First-principles data

MnVO4 (Cmcm); MACE-MPA-0 (machine-learned potential) (remark: doubtful: it relaxed to a cell whose proportions differ from the given one's by over 8%); volume: 12.9 Å³/atom
trigonal CSeSi2Te5 (P3m1), under an applied pressure of 1 GPa; rev-vdW-DF2; volume: 24.0 Å³/atom
rhombohedral Bi2STe2 (R-3m), biaxial ε_∥ = +2.4%, (0001) plane; PBE+D3(BJ); volume: 31.2 Å³/atom [measured: unstrained Bi2STe2 (R-3m): volume = 32.48 Å³/atom (diffraction)]
monoclinic AlB2N3 (Cm), under an applied pressure of 2 GPa; rev-vdW-DF2 (remark: doubtful); orientationally averaged effective hole mass (harmonic average): 1.078 mₑ
orthorhombic Ga2InN3 (Imm2); PET-OMat-S (machine-learned potential); volume: 13.1 Å³/atom
orthorhombic KMn3O9Ta (Pmn21); PBE+U; volume: 12.6 Å³/atom
Co2Pd (P-3m1), +1.5% uniaxial strain along [0001], other dimensions held; DFT (PBE); average nearest-neighbor distance: 2.506 angstrom; shortest bond length from Pd to its first coordination sphere: 2.629 angstrom; longest center-to-vertex distance in the Pd coordination polyhedron: 2.705 angstrom
tetragonal Al8LaMn4 (I4/mmm), biaxial ε_∥ = -2.25%, (001) plane; DFT (PBEsol); electronic DOS in a window of about ±0.4 eV centered on the Fermi energy: 0.717 states/eV per atom; DOS spin polarization near E_F: -15.32 %; maximum site-projected spin moment: 2.045 μB; energy relative to the unstrained structure: 13.91 meV atom⁻¹; average of the two in-plane principal stresses (tension taken as positive): -6.448 GPa
HfTiO4 (P4/mmm); DFT (r2SCAN); volume: 10.0 Å³/atom
SrZrO3 (P4/mbm); DFT (r2SCAN); calculated band gap E_g: 3.91 eV
orthorhombic ordered W0.5Mo0.5Te2 (Pmma), -0.5% strain applied along the [001] axis; PBE0@PBE; calculated band gap E_g: 1.82 eV
rhombohedral Ca3CrGaO6 (R-3c); PBE+U; heat of formation: -2.81 eV/atom
rhombohedral ordered CdS0.2Se0.8 (R3m), biaxial ε_∥ = +3%, (001) plane; MACE-MPA-0 (machine-learned potential); energy relative to the unstrained structure: 11.40 meV atom⁻¹; average of the two in-plane principal stresses (tension taken as positive): 2.033 GPa
Pb2TiSiO6 (P4/mmm); SevenNet-l3i5 (machine-learned potential); elastic tensor component C44: 115.5 GPa
tetragonal O6Pb2SnZr (I4mm); DFT (PBEsol); relative energy E_rel (reference: Pmm2 ordering): -14.45 meV atom⁻¹
tetragonal S2TeZn3 (I-4m2), biaxial ε_∥ = -3%, (001) plane; HSEsol; calculated band gap E_g: 1.68 eV
tetragonal AgGa2LiS4 (I-42m); PET-OMat-S+D3(BJ) (machine-learned potential) (remark: without LO-TO splitting); highest phonon wavenumber at q = 0 (without LO–TO splitting): 431 cm^-1
orthorhombic ordered AlP0.5As0.25Sb0.25 (Pmm2), uniaxial [001] strain of +3%, laterally clamped; DFT (PBEsol) (remark: without LO-TO splitting); highest phonon wavenumber at q = 0 (without LO–TO splitting): 383 cm^-1
orthorhombic ordered Ta0.25Nb0.75N (Fmm2); DFT (PBEsol); electronic DOS in a window of about ±0.4 eV centered on the Fermi energy: 0.111 states/eV per atom
hexagonal ordered BaCuP0.5Sb0.5 (P-6m2); PET-OMat-S (machine-learned potential); volume: 26.7 Å³/atom
orthorhombic OSn (Pmn21), under +3.6% shear between [001] and [100]; HSE06@PBE; calculated smallest valence-to-conduction band gap at the same k-point: 2.555 eV [measured: unstrained OSn (P4/nmm): smallest direct gap = 2.5 eV]
trigonal Al5InN6 (P-3m1); PET-OMAD-S (machine-learned potential); volume: 9.0 Å³/atom
tetragonal ordered Ga0.5Al0.5Bi (P-4m2); DFT (PBE); crystal density: 6.388 g/cm^3; average nearest-neighbor distance: 2.789 angstrom; cell length a: 4.566 angstrom; cell parameter along the c axis: 6.419 angstrom; average Bi-site bond length (4 nearest neighbors): 2.790 angstrom
cubic Cl6K3Mo (Fm-3m); DFT (PBEsol); cell length a: 10.58 angstrom; crystal density: 2.388 g/cm^3; average nearest-neighbor distance: 2.725 angstrom